Calculated properties

monoclinic GeSi2N4 in Pm; GFN1-xTB (tight binding); computed band gap: 3.96 eV
Li4AlGa3O8 in P1, +2.4% biaxial strain in the (001) plane; DFT-PBEsol; computed band gap: 3.53 eV
tetragonal mercury dibromide in P42/nmc; HSE06@PBE; computed band gap: 2.36 eV [measured: HgBr2 (Cmc21): band gap = 3.6 eV]
hexagonal NaSnP in P63mc; revPBE; computed band gap: 0.70 eV [measured: optical gap = 0.95 eV (from a Tauc plot for an indirect gap, at an unstated temperature, by diffuse reflectance)]
monoclinic ordered SbAsSe1.5Te1.5 in Pm, -2.4% [100] uniaxial strain; HSE06@PBE (remark: doubtful: the step to a band edge, which was taken from another method's bands, may not hold here); computed band gap: 0.50 eV
trigonal ZrTi2N3 in P-3m1, +3% biaxial strain in (0001), no Poisson relaxation; DFT-PBEsol; computed band gap: 0.00 eV
monoclinic ordered Sn0.5Ge0.5O2 in P2/c, biaxially strained by +2% in the (001) plane; WC; computed band gap: 0.75 eV
cubic Fe5W3 in Im-3m; AM05; computed band gap: 0.00 eV
monoclinic In3B4As7 in Cm, external pressure of 2 GPa; rVV10; computed band gap: 0.00 eV
rhombohedral Ca2LaRuO6 in R-3, lattice fixed to that of Ba2LaRuO6; RPBE; computed band gap: 0.60 eV
rhombohedral ordered Ta0.8Nb0.2C in R-3m, biaxially strained by +1% in the (0001) plane; optB88-vdW; computed band gap: 0.00 eV
hexagonal boron nitride in P-6m2; rev-vdW-DF2; computed band gap: 4.33 eV [measured: optical gap = 6.04 eV (deep-UV cryogenic micro-photoluminescence of the exciton)]